[MACE-MPA-0 (machine-learned potential)] tetragonal MnCuAg2 (space group P4/mmm) (remark: not the ground state): volume per atom = 16.0 Å³ per atom
[GFN1-xTB (tight binding)] rhombohedral ordered Si0.5Ge0.5 (space group R3m), (0001) plane strained biaxially by +1.6% (remark: without LO-TO splitting): highest Γ-point phonon frequency = 385 1/cm [lab value: Si0.5Ge0.5 (diamond-type random alloy, Fd-3m): highest zone-centre phonon = 490 cm⁻¹ (film, 300 K, Raman scattering)]
[DFT-LDA] tetragonal Hf3SnO8 (space group P-4m2): formation enthalpy = -3.46 eV atom⁻¹
[r²SCAN+D4] orthorhombic AgCuHgI4 (space group P222) (remark: doubtful: it includes the strain energy of another functional's geometry): formation enthalpy = -0.47 eV atom⁻¹